We ran HSE06 on TlScF4 (P4/mbm) and found that its calculated band gap is 5.59 eV.

We ran r²SCAN on NaRuP (P4/nmm) and found that its calculated band gap is 0.00 eV.

We ran HSE06 on CuGaI4 (P-42c) and found that its calculated band gap is 2.73 eV.

We ran HSE06 on Cs2CuInCl6 (I4/mmm) and found that its calculated band gap is 1.32 eV.

When CrCoAs (P-62m) is calculated with PBE, the calculated band gap is 0.00 eV.

We ran r²SCAN on Pd6TlBi (P4/mmm) and found that its calculated band gap is 0.00 eV.

We ran HSE06 on Cu2SiSe3 (Cmc21) and found that its calculated band gap is 1.75 eV.

We ran PBE on LaPtAl2 (Cmcm) and found that its calculated band gap is 0.00 eV.

We ran HSE06 on LiMnGeF7 (C2) and found that its calculated band gap is 4.91 eV.

When Zn2GaAlTe4 (Ama2) is calculated with r²SCAN, the calculated band gap is 2.05 eV.

When KWSbO6 (Cmc21) is calculated with HSE06, the calculated band gap is 3.80 eV.

When PbSe (cubic, Fm-3m) is measured, the band gap is 0.28 eV. When PbSe (P4/nmm) is calculated with PBE, the calculated band gap is 0.38 eV.

We ran r2SCAN+rVV10 on Li2SnSe3 (Imm2) and found that its calculated band gap is 1.38 eV.

We ran PBE on EuCo2Ni2B4 (P-4) and found that its calculated band gap is 0.00 eV.

When Cs3Na(CN)2 (P-3m1) is calculated with HSE06, the calculated band gap is 0.47 eV.

Experimentally, TiS2 (C6, P-3m1) has an optical gap of 0.7 eV (298 K, Ti1+xS2, x near 0). We ran PBE on TiS2 (Pnma) and found that its calculated band gap is 0.50 eV.

We ran HSE06 on Tl3SeF (R-3) and found that its calculated band gap is 0.77 eV.

When beta-Ta2H (C222) is calculated with r²SCAN, the calculated band gap is 0.00 eV.

We ran HSE06 on Bi2O2S (Pnma) and found that its calculated band gap is 1.54 eV.

When Mn3Cu4P3 (Cmcm) is calculated with r2SCAN+rVV10, the calculated band gap is 0.00 eV.

When LaWO4Br (P-1) (start: HSE06) is calculated with GW (G0W0@HSE06), the calculated band gap is 5.38 eV.

When Rb2NiAs2 (Pnma) is calculated with HSE06, the calculated band gap is 1.69 eV.

Measurements on Cs2SnI2Br4 (alloy, Fm-3m) find an optical gap of 1.63 eV (film, UV-vis-NIR absorption edge). We ran DD-r2SCANH with spin-orbit coupling on Cs2SnI2Br4 (Imm2) and found that its calculated band gap is 2.16 eV.

When NaNi2O4 (C2/m) is calculated with r²SCAN, the calculated band gap is 0.00 eV.